KSn3SbTe5 (space group #160); r²SCAN; density 5.63 g/cm³; energy above competing phases -3 meV/atom; cohesive energy 2.86 eV/atom
YSCl (space group #59); r²SCAN+D4; density 3.22 g/cm³; energy above competing phases 8 meV/atom
CaSeO4 (space group #88); HSE06+D3; net magnetic moment 0.00 μB per atom
ScHf3Cd4 (space group #139); r²SCAN; formation energy -0.03 eV per atom
CdZrO3 (space group #62); r²SCAN+rVV10; formation energy -2.76 eV per atom
NaNbO2F2 (space group #14); at 0 K, the Pockels tensor; largest clamped Pockels coefficient r 0.00 pm/V; largest clamped n³r over the permittivity along the field 0.00 pm/V; clamped n³r in the best direction 0.0 pm/V
ordered Sr0.5Ca0.5Al2 (space group #216); r²SCAN; net magnetic moment 0.00 μB per atom
orthorhombic PdS2; r²SCAN+rVV10; formation energy -0.34 eV per atom [experimental value: formation enthalpy = -81 kJ/mol, or -0.28 eV/atom (298 K, thermochemical tables)]
CaMgIn (space group #62); r²SCAN, from the optical spectrum; plasma energy of the free electrons 3.47 eV
Ba7(CN2)3F8 (space group #12); r²SCAN; static dielectric constant 11.1
LiCoF4 (space group #65); r²SCAN; net magnetic moment 0.00 μB per atom
LiNiF2 (space group #12); r²SCAN+U; density 4.13 g/cm³
ZnSb2O6 (space group P-31m); HSE; calculated least direct gap 3.60 eV [experimental value: ZnSb2O6 (P42/mnm): optical gap = 3.38 eV (the weak onset of a forbidden direct transition, at an unstated temperature, from a Tauc plot, on a single crystal)]
ZrAs (space group #194); r²SCAN; phonon-limited resistivity at 300 K along the best direction in r2SCAN 33.80 μΩ cm; ratio of the highest to the lowest resistivity by direction in r2SCAN 1.69; phonon-limited resistivity at 77 K by Ziman's formula in r2SCAN 7.56 μΩ cm; rise of the phonon-limited resistivity with temperature at 300 K in r2SCAN 0.358 % per K; Drude lifetime of the electrons at 300 K in r2SCAN 6.8 fs; plasma energy in r2SCAN 3.93 eV
CaMg2 (space group #194); r²SCAN; formation energy -0.13 eV per atom [experimental value: formation enthalpy = -40.2 kJ/mol (Laves phase, 298 K, Sn solution calorimetry)]
melilite-type Sr2MnSi2O7; r²SCAN; calculated least direct gap 2.77 eV
CsNaPdP2 (space group #12); r²SCAN; electronic permittivity 5.56
HgZn3Ge2S8 (space group C2); HSE; calculated band gap 3.12 eV
Ac3PdPt2Sn3 (space group P-62m); r²SCAN; density 10.95 g/cm³; cohesive energy 5.02 eV/atom; states at Fermi level 0.307 per eV per atom
RbNa2HF2 (space group #119); r²SCAN; volume 17.1 Å³ per atom
Ca2Pb7F18 (space group P42/mnm); r²SCAN; volume 16.4 Å³ per atom
CaAu4Zn2 (space group #139); r²SCAN; volume 18.2 Å³ per atom
TaSeS (space group #186); r²SCAN+D4; spin polarisation of the current, negative for the minority spin 9 %; root-mean-square Fermi velocity 2.61 10⁵ m/s; lowest plasma frequency of any direction 0.98 eV; highest plasma frequency of any direction 2.45 eV; resistivity times mean free path 33.0 10⁻¹⁶ Ω m²; resistivity times mean free path, along the best axis 24.2 10⁻¹⁶ Ω m²
NaSbO3 (space group #221); r²SCAN; static dielectric constant 27.4